First-principles data

Task: estimate the HSE06 result for Dy2Te4O11 in No. 15 (remark: 4f levels left out).
Answer: theoretical VBM–CBM gap 4.7 eV

Task: estimate the r²SCAN result for Ca3InN in Pm-3m.
Answer: B_0 53 GPa

Task: estimate the r²SCAN result for La2Rh in No. 166.
Answer: cell volume per atom 32 A^3/atom

Task: estimate the r2SCAN+rVV10 result for ordered Hg0.2Cd0.8O in No. 87.
Answer: mass density 9.23 g/cm3, energy above the convex hull of competing phases 35 meV atom⁻¹, energy of cohesion 3.14 eV per atom and density of states at the Fermi level 0.07 per eV per atom

Q: What does Ziman's formula (on r2SCAN's electron-phonon coupling, with PBEsol's spin-orbit correction) give for TaWB2 in Amm2?
A: The phonon-limited (1/ρ)(dρ/dT) at T = 300 K is 0.420 % per K.

Task: estimate the r²SCAN result for a CuCdAlTe3(22-1) slab in No. 9.
Answer: surface formation energy 0.4 J/m²

Q: What does HSE06 give for Li8TiS6 in P63cm?
A: The theoretical VBM–CBM gap is 3.5 eV.

Q: What does HSE06 give for marcasite FeTe2 in Pnnm?
A: The theoretical VBM–CBM gap is 1.1 eV.
In the lab, it shows a band gap of 0.35 eV (electrical transport).

Q: What does r²SCAN give for PrNiSb in No. 194 (remark: 4f levels left out)?
A: The theoretical VBM–CBM gap is 0.0 eV.

Task: estimate the r²SCAN result for Ga3SiCN3 in Pmn21.
Answer: mass density 5.47 g/cm3, energy above the convex hull of competing phases 70 meV atom⁻¹ and energy of cohesion 4.97 eV per atom

Q: What does r2SCAN, quasi-harmonic to first order give for Ti4AlC2 in No. 63?
A: The α_V/3 at 300 K (r2SCAN) is 6.5 ppm/°C, the average linear thermal expansion coefficient from 300 to 1000 K calculated with r2SCAN is 7.77 ppm/°C, the Grüneisen γ (300 K, r²SCAN) is 1.29 and the thermal pressure coefficient αK_T at 300 K calculated with r²SCAN is 3.22 MPa/K.

Q: What does HSE06 give for Zn2BeO3 in No. 36?
A: The theoretical smallest direct gap is 3.98 eV.

Task: estimate the r2SCAN, for the best-conducting or the mean polarisation result for LaPdSn in P-62m (remark: above a zero of ε1 at 0.42 eV that is too damped to count).
Answer: lowest plasmon energy ħω_p (highest-conductivity or averaged polarization) 13.07 eV

Q: What does r²SCAN give for a Hf6CN2(0001) slab in No. 162?
A: The surface formation energy is 2.2 J/m².

Q: What does r2SCAN+rVV10 give for Cs3Tl7Bi4 in No. 12?
A: The B_0 is 25 GPa.

Q: What does r2SCAN with the gap of HSE06, with independent particles give for La3GaO6 in No. 36?
A: The n_max at 532 nm is 2.00.

Task: estimate the r2SCAN+D4 result for ordered GeSe0.5S0.5 in No. 26.
Answer: rigidity modulus 21 GPa and modulus of elasticity in tension 50 GPa

Q: What does r²SCAN give for an Y3Pd2Zn9(031) slab in No. 71?
A: The surface formation energy is 1.3 J/m².

Task: estimate the r2SCAN with the gap of HSE06, with independent particles result for Lu3AlO6 in No. 148.
Answer: imaginary refractive index k of the film at 365 nm 0.00 and film RI at 365 nm 1.97

Q: What does Boltzmann equation in r2SCAN give for Cu2AlBS4 in No. 82?
A: The average lattice thermal conductivity at 300 K from the Boltzmann transport equation with r2SCAN is 7.07 W/(m K), the 300 K lattice thermal conductivity (LTC) in the lowest-κ direction from r2SCAN Boltzmann transport calculations is 6.60 W/(m K), the anisotropy factor κ_lat(max)/κ_lat(min) at T = 300 K from the BTE with the r2SCAN meta-GGA is 1.21, the mean phonon Γ/ω at 300 K (r2SCAN BTE) is 2.02 % and the relative coherence contribution to the lattice thermal conductivity at 300 K (BTE, r2SCAN) is 2.05 %.

Task: estimate the HSE06 result for ordered Al2CSe0.5S0.5 in No. 156.
Answer: theoretical VBM–CBM gap 3.3 eV

Task: estimate the r2SCAN+U result for BaNi3V2O8(OH)2 in No. 166.
Answer: maximum atomic magnetic moment μ_max 1.67 μB, saturation magnetisation μ_0M_s 0.00 T and lowest energy among non-FM spin configurations, referenced to FM -1 meV per magnetic atom

Q: What does HSE06 give for HgGaSbTe in R3m?
A: The lattice thermal conductivity along the most conductive direction at 300 K from the Boltzmann transport equation with HSE06 is 3.10 W/(m K) and the relative increase in HSE06 κ_ph at T = 300 K with all elements monoisotopic is 0.92 %.

Q: What does HSE06 give for Cs2SnTe5 in No. 140 (temperature: 300)?
A: The lattice thermal conductivity along the c axis at 300 K (BTE, HSE06) is 0.61 W/(m K).